| formula | symmetry | theory | magnetization M [μ_B/atom] | lab value |
|---|---|---|---|---|
| Ba2YbPuO6 | C2/m | DFT-r2SCAN | 0.40 | - |
| FeNiIr4Ga2 | P4/mmm | DFT-r2SCAN | 0.81 | - |
| trigonal Tl<sub>3</sub>Cu<sub>2</sub>PdBr<sub>8</sub> | P-3m1 | r²SCAN+U+rVV10 | 0.04 | - |
| orthorhombic Ti<sub>3</sub>VN<sub>4</sub> | Cmmm | DFT-r2SCAN | 0.00 | - |
| tetragonal Hf<sub>10</sub>FeSb<sub>5</sub> | I422 | DFT-r2SCAN | 0.00 | - |
| orthorhombic Sr<sub>4</sub>AuIn | Pnma | DFT-r2SCAN | 0.10 | - |
| trigonal LiCeZnAs<sub>2</sub> | P3m1 | DFT-r2SCAN | 0.00 | - |
| monoclinic CuRuI<sub>6</sub> | C2/m | r²SCAN+U+rVV10 | 0.00 | - |
| hexagonal ZrCrAs | P-62m | DFT-r2SCAN | 0.84 | - |
| Y4Al2S | C2/m | DFT-r2SCAN | 0.00 | - |
| tetragonal YCr<sub>2</sub>Si<sub>2</sub> | I4/mmm | DFT-r2SCAN | 0.00 | - |
| CeSb | P4/mmm | r²SCAN+rVV10 | 0.00 | CeSb (field-aligned paramagnetic phase above the 1/3 plateau, Fm-3m): saturation moment per atom 1 μB (single crystal, SQUID magnetometry) |